Task: estimate the r2SCAN result for InAl5P6 (space group C222, no. 21).
Answer: mean atomic volume 21.2 Å3/atom

Task: estimate the PET-OMat-S (machine-learned potential) result for CaPt2ZnSi (space group P4/nmm, no. 129).
Answer: mean atomic volume 18.3 Å3/atom

Q: What does rVV10 give for C18H10Cl2N2O4 (space group P21/c, no. 14) (at a pressure of 1.5 GPa)?
A: The mean atomic volume is 9.4 Å3/atom.
Experiment gives C18H10Cl2N2O4 (P21/c) at ambient pressure a volume of 10.73 Å³/atom (300 K, diffraction).

Q: What does PBEsol give for NbCo2Pt (space group P4/mmm)?
A: The mean atomic volume is 12.9 Å3/atom.

Q: What does PBEsol give for ScTiRu (space group Pmmm, no. 47)?
A: The mean atomic volume is 16.5 Å3/atom.

Q: What does GFN1-xTB (tight binding) give for NiAs-type AlAs (space group P63/mmc) (+1% biaxial strain in the (0001) plane) (remark: doubtful: it relaxed to a cell whose proportions differ from the given one's by over 8%)?
A: The mean atomic volume is 17.0 Å3/atom.
Experimentally, unstrained AlAs (F-43m) has a volume of 22.67 Å³/atom (diffraction).

Task: estimate the r2SCAN result for Mg5Ag6Pb (space group Immm, no. 71).
Answer: mean atomic volume 18.9 Å3/atom

Q: What does PET-OMat-S (machine-learned potential) give for CsBiSSe (space group R3m, no. 160) ((0001) in-plane biaxial strain of -1.6%)?
A: The mean atomic volume is 32.4 Å3/atom.

Q: What does r2SCAN give for Pb4S3Te (space group Cmmm)?
A: The mean atomic volume is 28.7 Å3/atom.

Q: What does EAM (force field) give for Pt8Al (space group I4/mmm, no. 139)?
A: The mean atomic volume is 15.0 Å3/atom.

Q: What does r2SCAN give for Ti5C2N3 (space group Immm, no. 71)?
A: The mean atomic volume is 9.7 Å3/atom.

Task: estimate the PBEsol result for Ni2AgAl5 (space group Imm2).
Answer: mean atomic volume 13.9 Å3/atom

Q: What does r²SCAN+rVV10 give for GeBi4Se7 (space group P-3m1, no. 164)?
A: The mean atomic volume is 27.9 Å3/atom.

Task: estimate the PBEsol result for SnPt3Te8 (space group P2/m, no. 10) ((010) in-plane biaxial strain of -4.5%) (remark: doubtful: it relaxed to a cell whose proportions differ from the given one's by over 8%).
Answer: mean atomic volume 24.2 Å3/atom

Q: What does HISS+SOC give for ordered Cd0.6Zn0.4Se0.8Te0.2 (space group R3m, no. 160)?
A: The mean atomic volume is 27.3 Å3/atom.

Task: estimate the HSE06 result for Rh6PdPt (space group Cmmm, no. 65).
Answer: mean atomic volume 13.8 Å3/atom

Task: estimate the PBEsol result for Ca2NbO4 (space group I4/mmm).
Answer: mean atomic volume 13.3 Å3/atom

Q: What does HSE06 give for Sn4CdSe2Te3 (space group R3m)?
A: The mean atomic volume is 29.5 Å3/atom.

Task: estimate the PBEsol result for Ga2AlB2As5 (space group Imm2, no. 44).
Answer: mean atomic volume 18.7 Å3/atom

Q: What does SevenNet-0 (machine-learned potential) give for HfZr3SiO10 (space group R3m, no. 160)?
A: The mean atomic volume is 10.7 Å3/atom.

Task: estimate the MACE-MPA-0 (machine-learned potential) result for Zn7S2Te5 (space group R3m).
Answer: mean atomic volume 27.1 Å3/atom

Q: What does r2SCAN give for Al3Ga3N5As (space group P3m1, no. 156)?
A: The mean atomic volume is 13.1 Å3/atom.

Q: What does r2SCAN give for RhPd8 (space group I4/mmm, no. 139)?
A: The mean atomic volume is 14.8 Å3/atom.

Task: estimate the PBEsol result for Sr2Pt4AgSb3 (space group P-4m2, no. 115).
Answer: mean atomic volume 22.3 Å3/atom

Task: estimate the PET-MAD-S 1.6 (machine-learned potential) result for HfTiP (space group P-62m, no. 189) (-1% strain applied along the [11-20] axis).
Answer: mean atomic volume 16.0 Å3/atom

Q: What does MACE-MPA-0 (machine-learned potential) give for Ru6SiSb (space group P4/mmm)?
A: The mean atomic volume is 14.5 Å3/atom.

Task: estimate the PBEsol result for Cu6Fe2SnS8 (space group P-4m2) (remark: not the ground state).
Answer: mean atomic volume 17.1 Å3/atom
Experimentally, Cu6Fe2SnS8 (P-4m2) has a volume of 18.22 Å³/atom (diffraction).

Q: What does r2SCAN give for Ca3Y (space group Cmmm)?
A: The mean atomic volume is 39.8 Å3/atom.

Q: What does HSE12s give for MgLa3N (space group Pmmm, no. 47) ((010) in-plane biaxial strain of -2%)?
A: The mean atomic volume is 27.8 Å3/atom.

Task: estimate the r2SCAN result for RbLiPtF6 (space group P-31c).
Answer: mean atomic volume 16.5 Å3/atom

Q: What does PBEsol give for Ti3Pt3Si2Ge (space group P-6, no. 174)?
A: The mean atomic volume is 14.8 Å3/atom.

Task: estimate the PBEsol result for copper hydride (CuH) (space group P63mc, no. 186) ((0001) in-plane biaxial strain of +2.4%).
Answer: mean atomic volume 7.9 Å3/atom
As measured, unstrained CuH (P63mc) has a volume of 8.36 Å³/atom (diffraction).